DFT results

r2SCAN+rVV10 predicts that PdIn2GeTe5 (P1) has a theoretical energy gap of 0.0 eV. r2SCAN+rVV10 predicts that Rb₂(NH₂)Cl (P2₁/m, #11) has a theoretical energy gap of 3.2 eV. r2SCAN+U predicts that NiZrO₃ (Pnma, #62) has a theoretical energy gap of 3.8 eV. As measured, Al0.5In0.5N (alloy, wurtzite, P63mc) has an optical gap of 2.56 eV (film, sputtered on sapphire, degenerate n-type 10^20-10^21 cm-3, Burstein-Moss shifted). HSE06 gives InAlN₂ (Pna2₁, #33) a theoretical energy gap of 2.8 eV. In experiments on Ni3Sn (P63/mmc), the band gap is 0 eV (metallic, no gap). r²SCAN gives Cu3Au-type Ni₃Sn a theoretical energy gap of 0.0 eV. r2SCAN+U+rVV10 gives Ba₂Pb₂NiFe₂O₈ (I4/mmm, #139) a theoretical energy gap of 0.0 eV. GW (G0W0 from r2SCAN) gives Ti₂GeO₆ (Ibam, #72) a theoretical energy gap of 6.7 eV. r²SCAN gives Mn₂WN₃ (Cm, #8) a theoretical energy gap of 0.8 eV. r2SCAN+U gives NdCuO₃ (Pbcm, #57) (remark: 4f levels left out) a theoretical energy gap of 1.2 eV. r²SCAN predicts that Zr₂GeN₄ (I4̄2d, #122) has a theoretical energy gap of 2.0 eV. HSE06 predicts that Al₂Ge₂O₇ (P1̄, #2) has a theoretical energy gap of 5.5 eV. HSE06 gives InOsO4 (Pnc2) a theoretical energy gap of 1.8 eV. HSE06 gives NaLiMn₂As₂ (P4/nmm, #129) a theoretical energy gap of 1.5 eV. DD-r2SCANH with spin-orbit coupling predicts that K2SnO3 (Pnma) has a theoretical energy gap of 5.8 eV. r²SCAN predicts that HfP₂S₆ (Fdd2, #43) has a theoretical energy gap of 2.7 eV. HSE06 gives Mg6ReO8 (Fm-3m) a theoretical energy gap of 3.1 eV. r²SCAN predicts that TiCr₂Ir₃ (Cmmm, #65) has a theoretical energy gap of 0.0 eV. r2SCAN+rVV10 gives BiAl3Te6 (P-1) a theoretical energy gap of 0.7 eV. HSE06 gives Y2SiI2 (P-3m1) a theoretical energy gap of 0.5 eV. HSE06 gives Ba2SrIrO6 (C2/m) a theoretical energy gap of 1.9 eV. Measurements on AgF2 (Pbca) find a band gap of 2.2 eV (alpha-AgF2, ceramic, spectroscopic ellipsometry). r²SCAN predicts that α-AgF₂ has a theoretical energy gap of 0.8 eV. r²SCAN predicts that AuScGeO5 (P-1) has a theoretical energy gap of 0.9 eV. r²SCAN predicts that Mn₄Si₃ (Cmcm, #63) has a theoretical energy gap of 0.0 eV. HSE06 gives SnS3 (P21/m) a theoretical energy gap of 1.4 eV. r²SCAN gives Ir₂PdGe (P4/mmm, #123) a theoretical energy gap of 0.0 eV. r²SCAN predicts that Co4Mn4Si7PN16 (P1) has a theoretical energy gap of 0.0 eV. PBE0 predicts that Cu₃BeO₄ (P4₂/mmc, #131) has a theoretical energy gap of 3.3 eV. Experiment gives Tm2S3 (cubic) a band gap of 2.43 eV. r²SCAN gives Tm₂S₃ (Immm, #71) (remark: 4f levels left out) a theoretical energy gap of 2.1 eV. HSE06 gives MgBe₄CN₂ (R3̄m, #166) a theoretical energy gap of 3.3 eV. r²SCAN predicts that WMo6Re2C9 (P321) has a theoretical energy gap of 0.0 eV. Experiment gives Ba3SiO (Pnma) a band gap of 0.62 eV (orthorhombic inverse perovskite, ceramic, 300 K, diffuse reflectance). DD-r2SCANH with spin-orbit coupling gives Ba3SiO (Pnma) a theoretical energy gap of 0.7 eV. r²SCAN gives Sc₂MoN₄ (R3m, #160) a theoretical energy gap of 0.4 eV.